DFT results

| Formula | Space group | Case | experimental value | Method | Remark | Theoretical band gap Eg [eV] |
|---|---|---|---|---|---|---|
| Bi2SSe2 | R-3m, No. 166 | 2D sheet, 1 layer | - | hybrid DFT (HSE06) | - | 1.55 |
| TiSiO4 | P21, No. 4 | (001) facet, 4.8 Å film | - | hybrid DFT (HSE06) | - | 2.22 |
| Hf6CN5 | C2/m, No. 12 | (100) facet, 20.3 Å film | - | DFT-LDA | - | 0.00 |
| PtCs2I6 | Fm-3m, No. 225 | - | band gap = 1.3 eV (powder, experimental gap) | DFT (r2SCAN) | - | 0.74 |
| AgAuTe | Cmcm | (100) surface, 8.8 Å film | - | DFT (PBEsol) | - | 0.56 |
| MnSbS2Br | C2/m, No. 12 | - | - | DFT (PBEsol) | - | 0.25 |
| Mo2WNbGe4Si4 | P1, No. 1 | - | - | revTPSS | - | 0.00 |
| Al2PAs | P3m1, No. 156 | (11-20) facet, 9.9 Å film | - | vdW-DF-C09 | - | 1.69 |
| IrSbS | Pmn21, No. 31 | (100) facet, 9.6 Å film | - | LAK | doubtful: so small a gap may close between the k-points | 0.05 |
| Al2NP | P3m1, No. 156 | (11-20) facet, 6.9 Å film | - | hybrid DFT (HSE06) | - | 2.42 |
| Al2SbAs | R3m | - | - | PBE0 | - | 1.73 |
| Ga2BSbAs2 | P3m1, No. 156 | (11-20) facet, 9.7 Å film | - | HSEsol | - | 1.15 |
| NbVC2 | P-6m2, No. 187 | (11-20) facet, 4.4 Å film | - | DFT (r2SCAN) | - | 0.00 |
| ZnCdO2 | Cmmm, No. 65 | - | - | r²SCAN0 | - | 2.52 |
| rock-salt SrO | Fm-3m, No. 225 | (001) facet, 7.8 Å film | bulk SrO (rocksalt, Fm-3m): band gap = 6.1 eV (powder, O K-edge XES and XAS) | HSE06@PBE | - | 3.73 |
| 3C-SiC | F-43m, No. 216 | (110) facet, 6.2 Å film, hydrogen-capped | bulk SiC (3C, F-43m): band gap = 2.2 eV (298 K) | HSE06@PBE | - | 3.44 |